{"formula": "Hf2N2S", "sg": "P-3m1", "case": "+2.25% uniaxial strain along [0001], other dimensions held", "xc": "HSE06 hybrid DFT", "calculated smallest direct gap [eV]": 2.852}
{"formula": "hexagonal lanthanum(III) oxide", "case": "+1.5% uniaxial strain along [1-100]", "lab value": "La2O3 (C-form, Ia-3): optical gap 5.6 eV (film, onset of strong absorption, UV absorption edge)", "xc": "DFT-LDA", "calculated smallest direct gap [eV]": 3.813}
{"formula": "Cs2RbBr3", "sg": "P-3m1", "xc": "mBEEF", "calculated smallest direct gap [eV]": 5.115}
{"formula": "Ga2AlN3", "sg": "P3m1", "case": "+3% uniaxial strain along [0001]", "lab value": "Ga2AlN3 (alloy, P63mc): band gap 4.09 eV (film, photoluminescence peak)", "xc": "DFT (PBEsol)", "calculated smallest direct gap [eV]": 2.042}